aragonite CaCO3: theory against experiment

Bulk modulus: expt.: 66.5 GPa (high-pressure X-ray diffraction); 65.4 GPa (aragonite, powder, 298 K, high-pressure synchrotron X-ray diffraction) | calculated: r2SCAN+rVV10 82 GPa; r2SCAN meta-GGA 77 GPa
Volume: expt.: 11.35 Å³/atom (diffraction); 12.53 Å³/atom (diffraction); 11.35 Å³/atom (diffraction) | calculated: HSE06+D3 11.04 Å³/atom; HSEsol 10.96 Å³/atom; r2SCAN meta-GGA 11.21 Å³/atom; GGA-PBE 11.68 Å³/atom; GGA-PBEsol 11.09 Å³/atom; RPBE 12.36 Å³/atom; PBE0 11.39 Å³/atom; r2SCAN+D3(BJ) 11.06 Å³/atom; DFT-LDA 10.52 Å³/atom; r2SCAN+D4 11.09 Å³/atom; revPBE+D3 11.43 Å³/atom; HSE06 hybrid DFT 11.41 Å³/atom; r2SCAN+rVV10 11.02 Å³/atom; PBE+D3 11.32 Å³/atom
Static dielectric constant: expt.: 8.67 (aragonite, at 1 MHz); 8.18 (powder, coaxial line at 900 MHz) | calculated: PBE+D3 10.5; HSE06 hybrid DFT 10.4; r2SCAN meta-GGA 9.09; revPBE+D3 10.8; HSE06+D3 9; HSEsol 9.21; r2SCAN+D3 8.72; r2SCAN+rVV10 8.56; r2SCAN+D4 8.87; PBE0 10.2; r2SCANh 8.81; DFT-LDA 9.13; GGA-PBEsol 10.19; GGA-PBE 12.8
Young's modulus: expt.: 92.6 GPa (aragonite) | calculated: r2SCAN meta-GGA 99 GPa; r2SCAN+rVV10 105 GPa